With GGA-PBE, we obtain for AlGa₃In₂P₆ in P3m1 a mean atomic volume of 23 Å3/atom.

With PET-MAD-S 1.6 (machine-learned potential), we obtain for PbSrGeO₄ in P2₁2₁2₁ (+0.75% biaxial strain in the (010) plane) a mean atomic volume of 16 Å3/atom.

Experimentally, TiO2 (Pbca) has a volume of 10.72 Å³/atom (diffraction). With GFN1-xTB (tight binding), we obtain for brookite (titanium dioxide) a mean atomic volume of 10 Å3/atom.

Calculations on Sn₂AuPd₂Cu in P-3m1 (at 2.5 GPa) with GGA-PBE yield a mean atomic volume of 17 Å3/atom.

When InTe (Fm-3m) is measured, the volume is 29.22 Å³/atom (diffraction). With GGA-PBEsol, we obtain for InTe in P63/mmc a mean atomic volume of 36 Å3/atom.

Calculations on Ga₅As₄Sb in Cm (+4.5% uniaxial strain along [010]) with GGA-PBEsol yield a mean atomic volume of 25 Å3/atom.

Calculations on Cd3Hg3Be5ZnS12 in P31m with MACE-MPA-0 (machine-learned potential) yield a mean atomic volume of 20 Å3/atom.

In the lab, Lu2O3 (I213) shows a volume of 13.94 Å³/atom (diffraction). Calculations on Lu₂O₃ (lutetium oxide) in R3m with r²SCAN yield a mean atomic volume of 14 Å3/atom.

Measurements on AgAsSe2 (R-3m) find a volume of 22.54 Å³/atom (diffraction). With PET-MAD-S 1.6 (machine-learned potential), we obtain for AgAsSe₂ in R-3m a mean atomic volume of 22 Å3/atom.

Experiment gives Rb2TiCl6 (Fm-3m) a volume of 27.13 Å³/atom (diffraction). With r²SCAN, we obtain for K2PtCl6-type rubidium hexachlorotitanate a mean atomic volume of 28 Å3/atom.

Calculations on RhAg4 in I4/m with GGA-PBEsol yield a mean atomic volume of 16 Å3/atom.

With GGA-PBE, we obtain for Mg5Se2Te3 in C2/m a mean atomic volume of 24 Å3/atom.

Calculations on Hf₃Ti₂Zr₂Si₅ in C2 (at 1.5 GPa) with r²SCAN yield a mean atomic volume of 17 Å3/atom.

Calculations on LaSb2 in Cmcm (-0.5% biaxial strain in the (001) plane) with GGA-PBEsol yield a mean atomic volume of 28 Å3/atom.

Experiment gives LaTaO4 (Cmc21) a volume of 13.70 Å³/atom (diffraction). Calculations on LaTaO₄ (lanthanum tantalate) in P2/c with SevenNet-0+D3(BJ) (machine-learned potential) yield a mean atomic volume of 14 Å3/atom.

Calculations on LiNa₄Br₅ in I4/mmm (+1% uniaxial strain along [001]) with r²SCAN yield a mean atomic volume of 25 Å3/atom.

Calculations on Ru₅Eu₂Ge₉ in I4/mmm with PBE+U yield a mean atomic volume of 17 Å3/atom.

With SevenNet-l3i5 (machine-learned potential), we obtain for GaInPSb in R3m (+3% uniaxial strain along [11-20]) a mean atomic volume of 29 Å3/atom.

Calculations on Ga3AlIn2N6 in P31m (+3% uniaxial strain along [1-100]) with r²SCAN yield a mean atomic volume of 13 Å3/atom.

Calculations on CdZnS2 in P3m1 with PET-OMat-S+D3(BJ) (machine-learned potential) yield a mean atomic volume of 22 Å3/atom.

With PET-OMat-S (machine-learned potential), we obtain for CuMgO₂ in P3m1 a mean atomic volume of 11 Å3/atom.

Calculations on SnGaCuAg₅ in Pmm2 (+0.75% uniaxial strain along [100]) with revPBE+D3(BJ) yield a mean atomic volume of 17 Å3/atom.

Calculations on TiSi (titanium monosilicide) in Cmmm with PET-MAD-S 1.6 (machine-learned potential) yield a mean atomic volume of 15 Å3/atom.

Calculations on LiCd2Al2 in P4/nmm with PET-OMAD-S (machine-learned potential) yield a mean atomic volume of 21 Å3/atom.